Simulation summary

## CoPt7Si2 in I4/mmm
PBEsol results
DOS near EF (about ±0.2 eV): 0.746 states/eV per atom
spin polarisation near the Fermi level: -47.72 %
largest local magnetic moment (spin contribution): 2.092 μB
MAE per atom (> 0 for easy axis): 0.086 meV/atom
MAE per unit volume (positive for easy-axis anisotropy): 0.929 MJ/m³
orbital part of the moment on the most strongly magnetic element: -0.020 μB

## NbPt in P2/m, monoclinic
BLYP results
remark: doubtful: it includes the strain energy of another functional's geometry
enthalpy of formation: -0.61 eV atom⁻¹

## As2In7P5 in I-4m2, tetragonal, (100) biaxial strain, ε = +4.5%
r2SCAN results
V/N: 28.2 Å³ per atom

## trifluoroiodomethane in Cmc21, orthorhombic, (010) biaxial strain, ε = +1.5%
PBEsol+D3 results
strain energy: 0.480 meV/atom
average in-plane stress (tensile positive): 0.234 GPa

## Ba2MnO8P2 in C2/m, monoclinic
PBEsol results
largest local magnetic moment (spin contribution): 4.179 μB

## B2 rhodium aluminide in Pm-3m, cubic, (110) biaxial strain, ε = -2%
TPSS results
DOS near EF (about ±0.2 eV): 0.294 states/eV per atom
mean carrier speed at the Fermi energy: 5.327 10⁵ m/s
strain energy: 14.22 meV/atom
average in-plane stress (tensile positive): -8.922 GPa

## As2FeY6 in P-62m, hexagonal
LDA results
magnetic moment per atom: 0.00 Bohr magnetons per atom

## Co2NiCu in P4mm
PBEsol results
V/N: 10.6 Å³ per atom

## C24H20Si in P-421c, tetragonal
r2SCAN+D3(BJ)-ATM results
V/N: 9.6 Å³ per atom
lab value: volume = 10.29 Å³/atom (293 K, diffraction)

## Ag3AlS4 in Pc, monoclinic
r2SCAN results
density ρ: 4.526 g cm⁻³
average nearest-neighbor distance ⟨dNN⟩: 2.334 Å
lattice parameter along the a axis: 6.865 Å
lattice parameter b: 8.004 Å
cell length c: 6.758 Å
conventional unit cell angle β: 108.9 °

## Nb5Mo4Co in P4/mmm
SevenNet-l3i5 (machine-learned potential) results
bulk modulus B: 217 GPa

## KBiSSe in P2/m
PBEsol results
V/N: 28.1 Å³ per atom

## TiZr5N5 in C2/m
LDA results
DOS near EF (about ±0.4 eV): 0.425 states/eV per atom

## C3Mo2Ti2 in R-3m, rhombohedral
r2SCAN+D3(BJ) results
DOS near EF (about ±0.2 eV): 0.508 states/eV per atom

## N3Nb2Ta in Immm, orthorhombic
PBEsol results
DOS near EF (about ±0.2 eV): 0.443 states/eV per atom

## ordered Al2Se2Te0.5S0.5 in Pmm2, orthorhombic, (100) biaxial strain, ε = -3%
r2SCAN results
V/N: 26.7 Å³ per atom

## α-strontium metasilicate in C2/c, monoclinic, +2.4% [010] uniaxial strain, lateral dimensions fixed
B3PW91 results
calculated bandgap: 6.65 eV

## Nb2Ni in P4/nmm, tetragonal
HSE06 results
DOS near EF (about ±0.2 eV): 0.720 states/eV per atom

## ordered BiSbS0.5Te2.5 in R3m, rhombohedral
rSCAN results
remark: doubtful: it includes the strain energy of another functional's geometry
enthalpy of formation: -0.19 eV atom⁻¹

## OsO4 in I-42m
LDA+U results
G_VRH: 13.96 GPa
Hill Young's modulus EH: 34.88 GPa
elastic modulus C11: 40.76 GPa
elastic modulus C12: 6.01 GPa
elastic modulus C13: 18.51 GPa

## Mo3S2Se6V in Pm, monoclinic
rev-vdW-DF2 results
DOS near EF (about ±0.4 eV): 0.323 states/eV per atom

## sodium chromate in R-3, rhombohedral
MS2 results
calculated minimum direct band gap: 3.170 eV

## AuCo5 in Cmmm, orthorhombic, lattice parameters set to Pd5Au values
PBEsol results
DOS near EF (about ±0.2 eV): 1.388 states/eV per atom
spin polarisation near the Fermi level: -76.91 %
largest local magnetic moment (spin contribution): 1.938 μB

## CuAu-I-type MnPd
PET-OMat-S (machine-learned potential) results
remark: not the ground state
softest optical mode frequency at q = 0 (negative if unstable): 183.8 cm⁻¹

## Au4Pd3Ti2 in C2/m, monoclinic
PBEsol results
softest optical mode frequency at q = 0 (negative if unstable): 73.48 cm⁻¹

## AuNa3Te2 in I4132, cubic
HSE06 results
calculated minimum direct band gap: 2.959 eV

## LiLu2FeO6 in R-3, spins up-up-down
PBEsol+U results
magnetic moment per atom: 0.10 Bohr magnetons per atom

## ZrTi4N5 in I4/mmm
PBEsol results
softest optical mode frequency at q = 0 (negative if unstable): 139.8 cm⁻¹

## orthorhombic silicon disulfide
rev-vdW-DF2 results
remark: doubtful: it relaxed to a cell whose proportions differ from the given one's by over 8%
V/N: 24.1 Å³ per atom
lab value: volume = 24.96 Å³/atom (diffraction)

## Ba6SnO8 in Fm-3m, -1.5% biaxial strain in the (001) plane
PBEsol results
V/N: 20.3 Å³ per atom

## CaF6Rh in R-3, rhombohedral
PBEsol results
enthalpy of formation: -2.43 eV atom⁻¹

## vacancy-ordered double perovskite rubidium hexachlorostannate, lattice parameters set to Cs2SnCl6 values
AM05 results
isotropic Poisson ratio (VRH): 0.239
longitudinal sound speed in the polycrystalline material: 2.133 km s⁻¹
polycrystalline shear wave velocity: 1.250 km s⁻¹
elastic-constant Debye temperature TD: 127.5 K